Simulation summary

- MgHfO3 [R-3]: r2SCAN meta-GGA ρ_calc 7.266 g/cc, nearest-neighbor distance averaged over all atoms 2.033 Å, unit cell dimension a 5.303 Å, average of the 6 shortest interatomic distances from the Hf site 2.098 Å
- lithium tetrathiophosphate [#121]: r2SCAN meta-GGA ρ_calc 1.913 g/cc, nearest-neighbor distance averaged over all atoms 2.201 Å, unit cell dimension a 5.566 Å, c lattice constant 10.09 Å, average of the 4 shortest interatomic distances from the S site 2.350 Å
- vanadium hemicarbide [#162]: r2SCAN meta-GGA ρ_calc 5.836 g/cc, nearest-neighbor distance averaged over all atoms 2.010 Å, unit cell dimension a 4.994 Å, c lattice constant 4.501 Å, average of the 3 shortest interatomic distances from the V site 2.015 Å [experimental value: V2C (Fe2N type, P63/mmc): density 5750 kg/m³]
- Pb₂ZnS₃ [#12]: HSE06 hybrid DFT ρ_calc 6.613 g/cc, nearest-neighbor distance averaged over all atoms 2.510 Å, unit cell dimension a 12.46 Å, lattice parameter b 5.862 Å, c lattice constant 4.080 Å, angle β between the conventional lattice vectors a and c 103.9 °
- Pt₆InGe [#123]: r2SCAN meta-GGA ρ_calc 18.00 g/cc, nearest-neighbor distance averaged over all atoms 2.775 Å, unit cell dimension a 3.973 Å, c lattice constant 7.938 Å, average of the 12 shortest interatomic distances from the Ge site 2.779 Å
- Ta₂S₅ [#15]: r2SCAN meta-GGA ρ_calc 5.668 g/cc, nearest-neighbor distance averaged over all atoms 2.300 Å, unit cell dimension a 15.17 Å, lattice parameter b 6.234 Å, c lattice constant 6.718 Å, angle β between the conventional lattice vectors a and c 105.6 °
- In₂GeCl₂Br₂ [#71]: rVV10 ρ_calc 4.190 g/cc, nearest-neighbor distance averaged over all atoms 2.869 Å, unit cell dimension a 4.055 Å, lattice parameter b 7.006 Å, c lattice constant 14.87 Å, average of the 6 shortest interatomic distances from the Ge site 2.755 Å
- Hf₃C₂ [#164]: r2SCAN meta-GGA ρ_calc 12.50 g/cc, nearest-neighbor distance averaged over all atoms 2.256 Å, unit cell dimension a 3.293 Å, c lattice constant 7.914 Å, average distance from the Hf site to its first coordination shell 2.290 Å
- Cs₂LiIrCl₆ [#225]: DFT (PBEsol) ρ_calc 4.527 g/cc, nearest-neighbor distance averaged over all atoms 2.617 Å, unit cell dimension a 9.981 Å, average of the 12 shortest interatomic distances from the Cs site 3.532 Å
- Al₃B₂P₃Sb₂ [#160]: r2SCAN meta-GGA ρ_calc 3.676 g/cc, nearest-neighbor distance averaged over all atoms 2.248 Å, unit cell dimension a 3.797 Å, c lattice constant 47.65 Å
- MgSb2O6 [P-31m]: HSE06 hybrid DFT ρ_calc 5.745 g/cc, nearest-neighbor distance averaged over all atoms 2.005 Å, unit cell dimension a 5.163 Å, c lattice constant 4.555 Å, average of the 6 shortest interatomic distances from the Sb site 1.983 Å [experimental value: a = 5.116, c = 4.538 Å (powder XRD); MgSb2O6 (bystromite, P42/mnm): density 5.7 g/cm³]
- C15 TiCr₂, (001) in-plane biaxial strain of -1.5%: r2SCAN meta-GGA ρ_calc 6.441 g/cc, nearest-neighbor distance averaged over all atoms 2.516 Å, minimum distance from Cr to its nearest neighbors 2.376 Å, maximum distance from Cr to its first-shell neighbors 2.414 Å, (001) out-of-plane strain 1.636 %